DFT results

MgTlSbCl6 [P312, No. 149] | RS-DDH | theoretical minimum direct band gap: 5.040 eV
Sr3VPO8 [R3m, No. 160], at 10 GPa | SOGGA | lowest zone-center optical phonon frequency (negative if imaginary): 31.28 1/cm
KNa2SbSe3S [Cm, No. 8] | r²SCAN | static dielectric constant ε0: 10.7
CsK2TlCl4 [P2/m] | HSE06 | theoretical bandgap energy: 5.12 eV
ordered Sn0.125Si0.875 [I-42m, No. 121], -2% biaxial strain in the (001) plane | MACE-MPA-0 (machine-learned potential) | cell volume per atom: 21.8 Å³/atom
Al7Sn3 [C2/m, No. 12] | HSEsol (remark: doubtful) | D(E) averaged from about 0.2 eV below to about 0.2 eV above EF: 0.363 states/eV per atom
Ir3Ga2Al [P4/mmm, No. 123] | r²SCAN | lowest zone-center optical phonon frequency (negative if imaginary): 70.14 1/cm
InGaAlN3 [Cm, No. 8] | GGA-PBEsol | cell volume per atom: 12.3 Å³/atom
AuBiAs [P3m1, No. 156] | HSE06 | D(E) averaged from about 0.2 eV below to about 0.2 eV above EF: 0.453 states/eV per atom | Fermi-surface average of vF: 9.195 10⁵ m/s
Cr5W [C2/m, No. 12] | r²SCAN | theoretical bandgap energy: 0.00 eV
PbSn2ZnSe2S2 [Cm] | GGA-PBEsol | bulk elastic modulus: 35 GPa
ScTiN [P-6m2] | PET-OMAD-S (machine-learned potential) | single-crystal elastic constant C44: 38.99 GPa | ν_VRH: 0.266 | speed of sound (longitudinal, polycrystalline): 6.902 km/s | speed of sound (shear waves, polycrystal): 3.897 km/s | Debye temperature (elastic): 541.1 K
BaVZnF6 [P312, No. 149] | WC | cell volume per atom: 15.8 Å³/atom
NaLiMgSe2 [I-4m2] | vdW-DF-cx | harmonic mean of the directional hole effective masses: 0.768 m₀
SrAgI2Br [C2, No. 5] | SevenNet-0+D3(BJ) (machine-learned potential) (remark: without LO-TO splitting) | maximum zone-center phonon frequency (no LO-TO splitting): 142 1/cm
In2Ge2ScGaTe6 [C2, No. 5] | GGA-PBEsol | D(E) averaged from about 0.4 eV below to about 0.4 eV above EF: 0.333 states/eV per atom | highest zone-center phonon frequency of the computed cell: 195.2 1/cm
BaTiP2S8 [P-3, No. 147] | r²SCAN | electron effective mass m*: 1.82 m₀
MgLu2O4 [Imma, No. 74] | BEEF-vdW | electron effective mass m*: 0.37 m₀
Hf2H4Se3S [Cm, No. 8] | r2SCAN+D3(BJ) | cell volume per atom: 20.6 Å³/atom
GeSe2O6 [P21/c] | GGA-PBEsol | theoretical bandgap energy: 4.01 eV; vs observed: band gap = 5.27 eV (powder, optical diffuse reflectance)
Zr2Pt2GaSb [I-42d, No. 122] | PET-MAD-S 1.6 (machine-learned potential) | lowest zone-center optical phonon frequency (negative if imaginary): 91.95 1/cm
MgAcSiBr [R-3m, No. 166] | HSE06+D3(BJ) | electron effective mass m*: 0.47 m₀
Cu2HgZrSe2Te2 [Fmm2, No. 42], +1% biaxial strain in the (100) plane | r2SCAN+D3(BJ) | ΔE vs. the undeformed cell: 1.358 meV atom⁻¹ | ⟨σ∥⟩ (tension positive): 0.815 GPa
ZnLaNi2As2 [P-3m1] | SevenNet-0 (machine-learned potential) | bulk elastic modulus: 107 GPa
Ca2Rh3Pd [R-3m], on the lattice of Ca2Rh3Ni | r²SCAN (remark: without LO-TO splitting) | maximum zone-center phonon frequency (no LO-TO splitting): 305 1/cm
ordered Sn0.25Si0.75 [P-6m2, No. 187], +0.5% uniaxial strain along [0001] | GFN1-xTB (tight binding) | cell volume per atom: 24.3 Å³/atom
Pb3Cd2S2Se3 [R3m, No. 160] | LC-ωPBE | theoretical minimum direct band gap: 5.084 eV
Al3RhGa2 [Immm, No. 71] | MACE-MPA-0 (machine-learned potential) (remark: without LO-TO splitting) | maximum zone-center phonon frequency (no LO-TO splitting): 317 1/cm
HfTiSnO6 [P312], at 4.5 GPa | GGA-PBEsol | static dielectric constant ε0: 30.8
bismuth oxyselenide [I4/mmm, No. 139] | GGA-PBEsol | cell volume per atom: 18.2 Å³/atom; vs observed: volume = 18.49 Å³/atom (diffraction)
thallium thiogallate [I4/mcm, No. 140] | r²SCAN | lowest zone-center optical phonon frequency (negative if imaginary): -60.65 1/cm
tetrafluorogermane [I-43m, No. 217], at 3 GPa | PBEsol+D3(BJ) (remark: without LO-TO splitting) | maximum zone-center phonon frequency (no LO-TO splitting): 724 1/cm